Calculated properties

compound, symmetry, system, functional, remark, result, measured
tetragonal NbPO5, P42/m, -, r2SCAN meta-GGA, -, electronic permittivity by r2SCAN 4.64, -
tetragonal Na2HgTe2, I-42d, -, r2SCAN+rVV10, -, net magnetic moment 0.0 μB/atom, -
orthorhombic BiScSnO5, Cmc21, -, r2SCAN+rVV10, -, volume 15 Å³/atom, -
monoclinic Bi4PoTe4Se, P2/m, -, rev-vdW-DF2, -, volume 34 Å³/atom, -
hexagonal Fe2O3, P-6m2, -, r2SCAN+U, -, volume 16 Å³/atom, Fe2O3 (R-3c): volume 10.09 Å³/atom (diffraction)
tetragonal Co2Rh, I4/mmm, -, r2SCAN meta-GGA, -, formation energy 0.0 eV/atom, -
tetragonal Mn2Ir2Al, I4/mmm, (001) facet, r2SCAN meta-GGA, -, surface energy 1.3 J/m2, -
triclinic AsF, P1, -, r2SCAN+rVV10, -, calculated band gap 0.4 eV, -
orthorhombic AlC3N5, Pmmn, -, r2SCAN+rVV10, -, volume 10 Å³/atom, -
ZrSnS3, Pnma, -, r2SCAN meta-GGA, -, electronic permittivity by r2SCAN 8.49, -
monoclinic Cs2SrCdI6, P21/c, (101) facet, r2SCAN+rVV10, -, surface energy 0.2 J/m2, -
rhombohedral Li6LaAs3, R-3m, -, HSE06 hybrid DFT, -, calculated band gap 0.9 eV, -
alpha-Zn3(PO4)2, C2/c, -, r2SCAN meta-GGA, -, calculated least direct gap 4.21 eV, -
NiAs-type NiTe, -, -, r2SCAN+rVV10, the magnetic order is undecided, largest atomic moment 0.31 μB; magnetisation 0.00 T; size of the spin polarisation at Fermi level 0.00 %; lead of parallel spins over the best other order -0.8 meV per magnetic atom, -
AuRuF7, C2/m, -, r2SCAN+rVV10, -, density 5.05 g/cm³; energy above competing phases 29 meV/atom; cohesive energy 3.47 eV/atom, -
tetragonal Fe4Ni2Pt, P4/mmm, -, r2SCAN meta-GGA, -, largest atomic moment 3.10 μB; magnetisation 1.83 T; size of the spin polarisation at Fermi level 63 %; lead of parallel spins over the best other order 19 meV per magnetic atom, -
triclinic Cr7N, P-1, -, r2SCAN meta-GGA, -, density 6.32 g/cm³; energy above competing phases 138 meV/atom; cohesive energy 3.73 eV/atom; states at Fermi level 0.24 per eV per atom, -
monoclinic CuSc2O3(TeO3), P21/c, -, r2SCAN meta-GGA, -, density 5.01 g/cm³; energy above competing phases 77 meV/atom; cohesive energy 5.48 eV/atom, -
monoclinic CuHgO2, P21/c, (11-1) facet, r2SCAN meta-GGA, -, ionization energy 5.8 eV, -
NiIr2O5, Cm, -, r2SCAN+U, -, largest atomic moment 1.64 μB; magnetisation 0.04 T; size of the spin polarisation at Fermi level 2 %; lead of parallel spins over the best other order -82 meV per magnetic atom, -
monoclinic SnGe2O5, P21/c, -, r2SCAN+rVV10, -, net magnetic moment 0.0 μB/atom, -
cubic HfAs, Fm-3m, without spin polarization, r2SCAN+rVV10, -, density 10.80 g/cm³; cohesive energy 5.95 eV/atom; states at Fermi level 0.439 per eV per atom, -
triclinic LuCuO3, P-1, -, r2SCAN+U, -, net magnetic moment 0.0 μB/atom, -
monoclinic LiNiO2, C2/m, -, r2SCAN+U, -, largest atomic moment 0.97 μB; magnetisation 0.00 T; lead of parallel spins over the best other order -6.5 meV per magnetic atom, -